[GFN1-xTB (tight binding)] Sn2Ge3 (space group Imm2): cell volume per atom = 27.4 Å³ per atom
[DFT-LDA] ZrSn2O6 (zirconium tin oxide) (space group P-31m) (remark: without LO-TO splitting): maximum zone-center phonon frequency (no LO-TO splitting) = 721 1/cm
[hybrid DFT (HSE06)] InSb-I (remark: doubtful: the gap is so narrow that the bands may be crossed or inverted): calculated smallest valence-to-conduction band gap at the same k-point = 0.106 eV [observed: band gap 0.16 eV]
[DFT (r2SCAN)] KHg2InSe4 (space group I222), +1.5% shear strain between [100] and [010] (remark: without LO-TO splitting): maximum zone-center phonon frequency (no LO-TO splitting) = 241 1/cm
[DFT-LDA] KAlS2 (space group P-4m2): cell volume per atom = 25.0 Å³ per atom
[DFT (PBEsol)] PbCdSSe (space group P3m1): lowest zone-centre optic mode frequency (negative when imaginary) = 40.69 1/cm, mean electronic dielectric constant ε∞ = 9.628, polarization-averaged long-wavelength refractive index = 3.103
[PET-OMAD-S (machine-learned potential)] Ba-Ca-Bi compound BaCa2Bi2 (space group P-3m1): cell volume per atom = 39.3 Å³ per atom
[DFT (PBEsol)] NaBaSrO6I (space group R3): volumetric mass density = 4.411 g cm⁻³, average nearest-neighbour interatomic distance = 2.093 Å, lattice parameter a = 5.955 Å, cell length c = 17.32 Å, average Na-site bond length (9 nearest neighbors) = 2.855 Å
[OFR2] Ta2AlCo5 (space group C222), +2.4% uniaxial strain along [100]: density of states N(E) averaged over approximately EF ± 0.2 eV = 0.809 states/eV per atom, spin polarization near the Fermi level = -35.66 %, largest local spin magnetic moment μ_spin = 1.258 μB
[PBEsol+D3(BJ)] MgCdSn2As4 (magnesium cadmium tin arsenide) (space group I-4): cell volume per atom = 26.9 Å³ per atom
[DFT (PBEsol)] Y-Zn-Ga compound Y2ZnGa (space group Amm2): bulk modulus = 65 GPa
[DFT (PBEsol)] Li-Ta-Pt-Hg compound LiTaPtHg (space group F-43m): E_f = -0.26 eV per atom